Ba4O12PtTi3 (space group R-3m, rhombohedral) | G0W0 with the Bethe-Salpeter equation (from r2SCAN) | G0W0-BSE energy of the first direct exciton: 2.93 eV | theoretical exciton binding energy included in the optical gap: 0.59 eV
Ga2GeN4Zn (space group P1, triclinic) | HSE06 | E_f: -0.39 eV per atom
BaGa4O7 (space group C2/c) | DD-r2SCANH with spin-orbit coupling | theoretical band gap: 5.93 eV
orthorhombic Ba2In2O5 | r²SCAN | theoretical minimum vertical gap between the valence and conduction bands: 1.40 eV; vs lab value: optical gap 2.94 eV (at an unstated temperature, by diffuse reflectance spectroscopy, on a polycrystal)
Ga2Te3 (space group Cc, monoclinic) | r²SCAN | cell volume per atom: 32.3 A^3/atom
BaO12Sr3Ti4 (space group I4mm, tetragonal) | r²SCAN | self-trapped hole level depth: 1.15 eV | self-trapping energy E_ST of a hole: 0.21 eV
CuGeZr (space group Pnma, orthorhombic), (210) face | RPBE | RPBE molecular adsorption energy of H2: -0.20 eV
Pd5Se8 (space group F-43m, cubic) | r²SCAN | theoretical density: 6.70 g/cm^3 | decomposition energy ΔE_d (compound minus competing phases): 45 meV/atom | crystal binding energy relative to isolated atoms: 3.43 eV per atom | electronic DOS g(E_F): 0.31 per eV per atom
C2Nb2Ti (space group Fddd, orthorhombic), (013) face | r²SCAN (remark: on (013), N next to Nb, H to Nb and Ti) | NH3 dissociated-state energy with the fragments next to each other (r2SCAN meta-GGA): -2.78 eV
O6V2Zn (space group P-1, triclinic) | r2SCAN+U | bulk modulus B_0: 97 GPa; vs lab value: O6V2Zn (monoclinic ambient phase, C2/m): bulk modulus 129 GPa (300 K, high-pressure synchrotron powder XRD)
GeIn24O72Si23 (space group P312, trigonal) | r²SCAN | theoretical density: 4.78 g/cm^3 | decomposition energy ΔE_d (compound minus competing phases): 79 meV/atom | crystal binding energy relative to isolated atoms: 5.45 eV per atom
Al6Fe5 (space group Immm, orthorhombic) | r²SCAN | largest atomic magnetic moment: 2.47 μ_B | magnetization: 0.00 T | Fermi-level spin polarization magnitude: 0.00 % | FM stabilisation energy against the most favourable competing order: -17 meV per magnetic atom